First-principles data

DFT-r2SCAN predicts that Zr2Mn3Ge in R-3m has a formation energy of -0.34 eV/atom. the Bethe-Salpeter equation (on r²SCAN's bands) predicts that SrHfO3 in Pnma (gap: HSE06) has a BSE-calculated electron–hole binding energy of the lowest-lying spin-singlet exciton of 0.541 eV, an E(first bright exciton) − E(S1) of 69 meV, a splitting between the lowest singlet and the first non-dark singlet of 69 meV, a total oscillator strength f_tot of the first bright exciton of 0.81 per nm³, an oscillator strength of the first bright exciton along its strongest polarization direction of 2.4 per nm³ and an E(S1) − E(T1) of 23.0 meV. DFT-r2SCAN gives a neutral N vacancy in Sc3ZrN4 in Pm-3m (N-rich) a defect formation enthalpy ΔHf of 4.21 eV. r²SCAN+rVV10 predicts that CuAlP4 in P42/n has a volume of 18.8 A^3/atom. DFT-r2SCAN predicts that tetragonal AlCu₁₄Sc in P4/mmm has a shear modulus of elasticity of 53 GPa and a modulus of elasticity in tension of 143 GPa. r²SCAN+rVV10, harmonic gives tetragonal RhLa₅Te₄ in P4/nmm a r2SCAN frequency of the lowest optical mode at Γ (negative values denote imaginary frequencies) of 16 cm⁻¹, a highest zone-centre mode frequency from r²SCAN, neglecting LO–TO splitting of 154 cm⁻¹, a r2SCAN minimum phonon frequency ω_min over cell-doubling modes (< 0 if imaginary) of -32 cm⁻¹, a largest-magnitude imaginary frequency in the r2SCAN phonon spectrum (shown as negative, 0 if none) of -32 cm⁻¹ and an upper limit of the r2SCAN phonon spectrum of 154 cm⁻¹. DFT-HSE06 predicts that Ba7Cu8PtSi16O48 in P1 has a formation energy of -2.50 eV/atom. r²SCAN+rVV10 gives orthorhombic La₇BaSbAs₅S₂ in Pmma a bulk modulus K of 66 GPa. r²SCAN+rVV10 gives rhombohedral BiTlO₃ in R-3 a total magnetic moment per atom of 0.00 μ_B/atom. r²SCAN+U, with faces that a learned potential relaxed and DFT didn't predicts that 2H-CuYO₂ has a nanoparticle formation energy ΔEf at a size of 5 nm, using slab models relaxed only with a machine-learned interatomic potential of -2.528 eV/atom. r²SCAN+rVV10 gives tetragonal Be₃BaNaAs₃ in P4/nmm a bulk modulus K of 60 GPa. r²SCAN+rVV10 predicts that Ba5W4O15 in R-3m has a total magnetic moment per atom of 0.00 μ_B/atom. DFT-r2SCAN gives the (116) surface of TiPd4Zn3 in I4/mmm a surface formation energy of 1.59 J/m2. DFT-r2SCAN predicts that monoclinic CuLiK₄As₂ in C2/m has a theoretical band gap of 1.33 eV. DFT-PBEsol gives tetragonal Hf₂Sb(001) in P4/nmm an electron work function of 3.35 eV. r²SCAN+U gives monoclinic USbO₅ in C2/c a total magnetic moment per atom of 0.00 μ_B/atom. DFT-r2SCAN predicts that tetragonal Co₄MnGe₆ in I-42m has a shear modulus of elasticity of 73 GPa and a modulus of elasticity in tension of 188 GPa. DFT-r2SCAN gives Hf2Zr6C5O4 in C2/m a volume of 13.0 A^3/atom. In the lab, Ba3SiO (Pnma) shows a band gap of 0.62 eV (orthorhombic inverse perovskite, ceramic, 300 K, diffuse reflectance). DFT-HSE06 predicts that orthorhombic antiperovskite Ba₃SiO has a theoretical band gap of 0.69 eV. r²SCAN+rVV10 predicts that tetragonal ordered InSb₀.₂₅As₀.₂₅P₀.₅(101) in I-4 has a surface formation energy of 0.84 J/m2. DFT-r2SCAN gives hexagonal Rh₈Cu₄NaO₁₆ in P-6m2 a volumetric mass density of 6.18 g cm⁻³, a formation energy ΔEcp relative to the most competing phases of 58 meV per atom, a cohesive energy per atom of 4.52 eV/atom and a DOS at the Fermi level of 0.44 per eV per atom. DFT-r2SCAN gives rhombohedral Sc₂GeSe₄ in R-3m an electronic part of the relative permittivity at the r²SCAN level of 10.22. r²SCAN+rVV10 predicts that Cs2La6Te9 in P63/mcm has a volumetric mass density of 5.26 g cm⁻³, a formation energy ΔEcp relative to the most competing phases of 42 meV per atom, a cohesive energy per atom of 4.68 eV/atom and a DOS at the Fermi level of 0.36 per eV per atom. r²SCAN+rVV10 gives rhombohedral InCsB₂N₂ in R-3m a particle elongation (Gibbs–Wulff construction) of 1 and a surface area fraction of the dominant form on the equilibrium crystal shape of 82 %.